At the HSE06 hybrid DFT level, cubic manganese cadmium telluride (MnCd3Te4) (space group P-43m, No. 215) (remark: not the ground state) shows a cell volume per atom of 34.6 A^3/atom.

At the SCAN level, A15 Nb3Ir shows a cell volume per atom of 16.8 A^3/atom. Experimentally, it has a volume of 16.89 Å³/atom (diffraction).

According to MACE-MPA-0 (machine-learned potential), tetragonal intermetallic VAu (space group P4/nmm, No. 129) has a cell volume per atom of 15.5 A^3/atom.

At the r2SCAN meta-GGA level, orthorhombic intermetallic Ag4Al (space group Immm, No. 71) shows a cell volume per atom of 16.8 A^3/atom.

At the AM05 level, rhombohedral intermetallic LaPdCu2 (space group R3m, No. 160) shows a cell volume per atom of 18.6 A^3/atom.

At the DFT (PBEsol) level, monoclinic lanthanum copper oxide (La3CuO6) (space group P2/m, No. 10) shows a cell volume per atom of 14.5 A^3/atom.

At the MACE-MPA-0 (machine-learned potential) level, Sr2AuO2I (space group R-3m) shows a cell volume per atom of 25.6 A^3/atom.

At the DFT (PBEsol) level, tetragonal TmBi2O4Br (space group P4/mmm, No. 123) shows a cell volume per atom of 16.8 A^3/atom. In the lab, it shows a volume of 16.95 Å³/atom (diffraction).

According to rMS-RPBEl, orthorhombic strontium iridium boride (SrIr2B2) (space group Fddd, No. 70) has a cell volume per atom of 15.4 A^3/atom. Measurements on SrIr2B2 (Fddd) find a volume of 15.19 Å³/atom (diffraction).

According to BLYP, tetragonal intermetallic Sr2CaLaIr (space group P4/mmm, No. 123) has a cell volume per atom of 40.6 A^3/atom.

At the PET-MAD-S 1.6 (machine-learned potential) level, Zn2CdAl2 (space group I4/mmm) shows a cell volume per atom of 17.9 A^3/atom.

At the DFT-LDA level, trigonal GaAlAsSb (space group P3m1, No. 156) shows a cell volume per atom of 25.0 A^3/atom.

At the PET-OMat-S (machine-learned potential) level, Ag2GaBSSe3 (space group P1) shows a cell volume per atom of 21.7 A^3/atom.

According to r2SCAN+rVV10, monoclinic hafnium tin platinum selenide (Hf2SnPtSe8) (space group P2/m, No. 10) has a cell volume per atom of 24.8 A^3/atom.

According to HSE12s, hexagonal cesium silver telluride (Cs3AgTe) (space group P63/m, No. 176) has a cell volume per atom of 50.6 A^3/atom.

At the HISS level, orthorhombic intermetallic CaSn2 (space group Cmcm, No. 63) shows a cell volume per atom of 27.5 A^3/atom.